We ran PBE+D3(BJ) on ordered BiSbS₁.₅Te₁.₅ in R3m, no. 160 and found that its cell volume per atom is 28.2 Å³/atom. We ran LDA on MgO in Fm3̄m, no. 225 and found that its cell volume per atom is 9.0 Å³/atom. Experiment gives it a volume of 9.34 Å³/atom (diffraction). We ran PBE0 on LiRuN in P63mc (+2.4% biaxial strain in the (0001) plane, other dimensions held) and found that its theoretical lowest direct bandgap is 2.034 eV. When SnSi₂O₆ in C2, no. 5 (-0.5% uniaxial strain parallel to [100]) is calculated with PBE, the strain energy is 0.095 meV per atom and the applied uniaxial stress (σ > 0 for tension) is -0.219 GPa. We ran PBE on ordered PbZr₀.₅Ti₀.₅O₃ in P4mm, no. 99 and found that its E_form is -2.42 eV/atom. We ran r2SCAN on δ′-NbN in P63/mmc and found that its single-crystal elastic constant C33 is 670.8 GPa, its single-crystal elastic constant C44 is 210.6 GPa, its ν_VRH is 0.236, its speed of sound (longitudinal, polycrystalline) is 8.615 km/s, its shear sound speed (polycrystalline) is 5.061 km/s and its Debye temperature (elastic) is 759.0 K. In experiments on NbN (hexagonal epsilon-NbN, P63/mmc), the Poisson's ratio is 0.272 (ceramic, 300 K, ultrasonic interferometry), the longitudinal speed of sound is 8.77 km/s (ceramic, 300 K, ultrasonic interferometry), the transverse speed of sound is 4.91 km/s (ceramic, 300 K, ultrasonic interferometry) and the Debye temperature is 738 K (ceramic, 300 K, from elastic constants, ultrasonic interferometry). When ordered As₀.₅P₁.₅Ga₀.₅Al₀.₅ in P3m1, no. 156 is calculated with GFN1-xTB (tight binding), the cell volume per atom is 22.8 Å³/atom. When Mg2SSe in P3m1 (-1% uniaxial strain along [0001]) is calculated with PBEsol, the lowest Γ-point phonon frequency excluding acoustic modes (imaginary reported as negative) is 69.88 1/cm and the direction-averaged optical dielectric constant is 4.438.